Calculated properties

compound	space group	system	method	remark	result	expt.
MgAt$_2$	P4$_2$/nmc	-	optB86b-vdW	-	computed band gap 2.06 eV	-
CdZnSeTe	Cc	-	AK13	-	computed band gap 2.13 eV	-
Ga$_2$Al$_2$N$_3$As	P3m1	(0001) biaxial strain, ε = +2%	DFT-LDA	-	DOS within ~0.2 eV of E$_F$ 0.095 states/eV per atom	-
Sn2HfTe6	C2/m	-	optPBE-vdW	-	DOS within ~0.2 eV of E$_F$ 0.630 states/eV per atom	-
KTlPb$_2$Cl$_6$	R3	-	r2SCAN meta-GGA	-	E$_f$ -1.52 eV per atom	-
Hf$_2$ZrIr$_6$Pt$_3$	C2/m	-	rev-vdW-DF2	-	DOS within ~0.4 eV of E$_F$ 0.532 states/eV per atom	-
Cd$_2$SSe	I4$_1$/amd	(001) biaxial strain, ε = -0.75%	DFT (PBEsol)	without LO-TO splitting	maximum zone-center phonon frequency (no LO-TO splitting) 235 1/cm	-
MoPt	Pmma	-1.6% biaxial strain in the (010) plane	r2SCAN meta-GGA	-	d$_{max}$ from Pt to its first coordination shell 2.808 angstrom; out-of-plane strain ε$_⊥$ for the (010) orientation 1.127 %	-
Be$_2$Zn$_3$S$_4$Se	I$\bar{4}$m2	-	PBE0	-	mean atomic volume 18.1 Å³/atom	-
Sc$_3$Sb$_2$Se	P$\bar{3}$m1	-	PET-OMat-S (machine-learned potential)	-	modulus of rigidity (Hill average) 35.36 GPa; VRH Young's modulus 90.40 GPa; c$_{11}$ 109.7 GPa; c$_{12}$ 39.40 GPa; c$_{13}$ 53.00 GPa; c$_{33}$ 101.0 GPa	-
ScRhH$_6$	R$\bar{3}$m	-	DFT-LDA	-	mean atomic volume 6.8 Å³/atom	-
MgNbGa$_2$	P4/mmm	-	PET-OMAD-S (machine-learned potential)	-	c$_{44}$ 75.22 GPa; Hill-averaged Poisson ratio 0.254; aggregate compressional wave velocity V$_P$ 5.164 km s⁻¹; polycrystalline shear wave velocity 2.967 km s⁻¹; θ$_D$ from the mean sound velocity 388.2 K	-
Cu$_3$RhAl$_4$	Im$\bar{3}$m	-	DFT (PBEsol)	-	B$_0$ 154 GPa	-
ScAgGa	Cmcm	-	HISS	-	mean atomic volume 18.6 Å³/atom	-
chalcopyrite CdSiAs2	I-42d	+4.5% shear strain between [110] and [001]	DFT (PBEsol)	-	lowest Γ-point phonon frequency excluding acoustic modes (imaginary reported as negative) 44.32 1/cm	-
Na$_2$Al$_2$SeS$_3$	P1	-	DFT (PBEsol)	-	static dielectric constant ε$_0$ 8.9	-
CsRbCaH$_4$	I4mm	-	PBEsol+D3(BJ)	-	electron effective mass 0.68 m₀	-
SrMn2C2	I4/mmm	-	HISS	-	DOS within ~0.2 eV of E$_F$ 0.180 states/eV per atom; spin polarization around the Fermi energy -18.30 %; maximum site-projected spin moment 2.491 μ_B	-
scheelite-type hafnium silicate	-	+2.4% biaxial strain parallel to (110), zero out-of-plane strain	r2SCAN meta-GGA	-	average nearest-neighbor distance 1.742 angstrom; min. Si–1NN distance 1.661 angstrom; d$_{max}$ from Si to its first coordination shell 1.670 angstrom	-
SrCaMgS3	C2/c	-	r2SCAN meta-GGA	-	lowest Γ-point phonon frequency excluding acoustic modes (imaginary reported as negative) -81.61 1/cm; average ε$_∞$ 4.664; zero-frequency electronic refractive index (directional average) 2.160	-
Heusler Co$_2$MnSb	-	at 6 GPa	CHGNet 0.3.0 (machine-learned potential)	-	lowest Γ-point phonon frequency excluding acoustic modes (imaginary reported as negative) 76.24 1/cm	-
In$_2$Al$_2$N$_3$As	Cm	-	DFT (PBEsol)	without LO-TO splitting	maximum zone-center phonon frequency (no LO-TO splitting) 663 1/cm	-
Zn$_2$SeTe	Pmmn	-	PET-OMAD-S (machine-learned potential)	-	lowest Γ-point phonon frequency excluding acoustic modes (imaginary reported as negative) -47.07 1/cm	-
MgAl2S4	P-42m	-	HSE12	-	computed band gap 4.37 eV	MgAl2S4 (Pnma): band gap 4.33 eV (single crystal, 13 K, optical absorption)
Sc2CuAgSe4	Cm	at 3 GPa	r2SCAN meta-GGA	doubtful	average ε$_∞$ 9.752; zero-frequency electronic refractive index (directional average) 3.123	-
SnGeSi$_4$	P3m1	-	DFT (PBEsol)	-	modulus of rigidity (Hill average) 50.17 GPa; VRH Young's modulus 123.4 GPa; c$_{11}$ 147.9 GPa; c$_{12}$ 42.21 GPa; c$_{13}$ 35.45 GPa; c$_{33}$ 164.1 GPa	-
Ba$_2$RuAlO$_6$	Fm$\bar{3}$m	under +1.5% shear between [110] and [001]	DFT-LDA	not the ground state	computed band gap 0.00 eV	-
monoclinic ordered In0.25Ga0.25Al0.5P0.75Sb0.25	Cm, monoclinic	-	DFT (PBEsol)	-	empirically estimated Vickers hardness 5.717 GPa; aggregate compressional wave velocity V$_P$ 5.501 km s⁻¹; polycrystalline shear wave velocity 3.070 km s⁻¹; θ$_D$ from the mean sound velocity 355.7 K	-
CrTiSiC$_3$	P3m1	-	DFT (PBEsol)	without LO-TO splitting	maximum zone-center phonon frequency (no LO-TO splitting) 763 1/cm	-
La$_4$Ag$_3$Zn	P4/mmm	at 8 GPa	AM05	-	mean atomic volume 23.3 Å³/atom	-
TiCrSn$_2$O$_8$	Immm	-	r2SCAN meta-GGA	-	mass density 5.842 g/cm^3; average nearest-neighbor distance 1.950 angstrom; lattice constant a 6.155 angstrom; length of lattice vector b 6.530 angstrom; cell length c 6.581 angstrom; ⟨d$_{NN}$⟩ (Cr site, 6-fold coordination) 1.939 angstrom	-
BaCa$_2$Mg	P4/mmm	-	HSE06 hybrid DFT	-	DOS within ~0.2 eV of E$_F$ 1.050 states/eV per atom; average band velocity magnitude at E$_F$ 3.260 10⁵ m/s; modulus of rigidity (Hill average) 8.87 GPa; VRH Young's modulus 22.33 GPa; c$_{11}$ 24.13 GPa; c$_{12}$ 6.92 GPa	-